First-principles data

At the PET-OMAD-S (machine-learned potential) level, MgSiO₃ [R32] (remark: without LO-TO splitting) shows a top zone-centre optical mode of 815 1/cm. Experimentally, MgSiO3 (R-3) has a highest zone-centre phonon of 802 cm⁻¹ (powder, 293 K, Raman spectroscopy).
At the SevenNet-0 (machine-learned potential) level, ZrGe₂ [P6₂22] shows an atomic volume of 18.2 Å^3/atom. When ZrGe2 (Cmcm) is measured, the volume is 17.78 Å³/atom (diffraction).
At the Stillinger-Weber (force field) level, Cd₄Se₃Te [Cm] shows a lowest zone-center optical phonon frequency (negative if imaginary) of 65.33 1/cm.
At the AM05 level, CaBiN [Pmmn] shows a calculated E_g of 0.00 eV.
At the MACE-MPA-0 (machine-learned potential) level, Hg4ZnS4Se [R3m] shows a shear modulus (VRH average) of 16.29 GPa, a VRH-averaged elastic modulus E of 44.07 GPa, an elastic modulus C11 of 75.84 GPa, an elastic modulus C12 of 37.21 GPa, an elastic modulus C13 of 33.42 GPa and an elastic modulus C33 of 88.70 GPa.
At the N12 level, TaCu₅ [P6̄2m] shows an electronic DOS in a window of about ±0.2 eV centered on the Fermi energy of 0.427 states/eV per atom.
According to DFT (r2SCAN), cubic perovskite CsMgCl₃ [Pm3̄m] has a maximum zone-centre phonon frequency ω_max of the modelled cell of 272.6 1/cm.
According to hybrid DFT (HSE06), Sr₃AsBr₃ [Pm3̄m] has an electron effective mass m* of 0.40 m0.
According to PET-OMat-S (machine-learned potential), SrMg₂P₂ [I4/mmm] has a lowest zone-center optical phonon frequency (negative if imaginary) of 43.34 1/cm.
According to SG4, Ga₆N₃PAs₂ [P31m] has an E_f of -0.10 eV atom⁻¹.
According to MS-PBEl, CuAl₅ [P2/m] (on the lattice of AgAl5) has an electronic DOS in a window of about ±0.2 eV centered on the Fermi energy of 0.390 states/eV per atom.
According to AM05, CsOsF6 [R-3] has an atomic volume of 19.8 Å^3/atom.
According to DFT (r2SCAN), SrGaScS4 [P4/nbm] (on the lattice of SrGaAlS4) has a static relative permittivity of 9.8.
At the hybrid DFT (HSE06) level, BaCaPdO4 [P2/m] shows an atomic volume of 16.5 Å^3/atom.
At the DFT-PBEsol level, VW3CN3 [P3m1] shows a unit-cell edge length a of 2.840 Å, a lattice parameter c of 11.17 Å, a mass density of 13.98 g/cm3 and an average nearest-neighbor distance ⟨d_NN⟩ of 2.143 Å.
According to DFT-PBEsol, Ga₄AlN₅ [I4̄] has an electron effective mass m* of 0.19 m0.
At the DD-RSH-CAM level, ScGa₂AlN₄ [P3m1] (-4.5% biaxial strain in the (0001) plane, other dimensions held) shows a calculated lowest direct bandgap of 4.675 eV.
According to PET-OMAD-S (machine-learned potential), stannite Cu2ZnGeS4 [I-42m] has an average lattice thermal conductivity at room temperature of 10.52 W/(m·K), a phonon thermal conductivity perpendicular to the c-axis at room temperature of 10.80 W/(m·K), a c-axis lattice thermal conductivity at room temperature of 9.951 W/(m·K) and an average lattice thermal conductivity of the isotopically pure crystal at room temperature of 10.69 W/(m·K).
According to optB88-vdW, CuZn₂AlS₄ [I4̄2m] has an E_f of -1.01 eV atom⁻¹.
At the DFT (r2SCAN) level, KInO2 [P63/mmc] shows an electron effective mass m* of 0.33 m0.
According to DFT (r2SCAN), BaMgAl3 [I-4m2] (on the lattice of BaMgGa3) has an average nearest-neighbor distance ⟨d_NN⟩ of 2.845 Å and a d_avg (Al site to first-shell neighbours) of 2.735 Å.
According to DFT (r2SCAN), Pt₃Mg [Cmmm] has an atomic volume of 15.3 Å^3/atom. Experiment gives Pt3Mg (P4/mmm) a volume of 14.00 Å³/atom (diffraction).
According to PBEsol on HSE06 bands+SOC, Na₃AuO [Pm3̄m] has a directionally averaged electron mobility at room temperature of 141.0 cm²/(V s), an electron mobility (strain-plane average, 300 K) of 141.0 cm²/(V s), an out-of-plane electron mobility at room temperature under in-plane strain of 141.0 cm²/(V s), an orientation-averaged mobility of holes at room temperature of 23.03 cm²/(V s), an average hole mobility in the strained plane at room temperature of 23.03 cm²/(V s) and a μ_p normal to the strained plane at room temperature of 23.03 cm²/(V s).
According to DFT (r2SCAN), Mg₂AgGaTe₄ [I4̄2m] has an E_f of -0.69 eV atom⁻¹.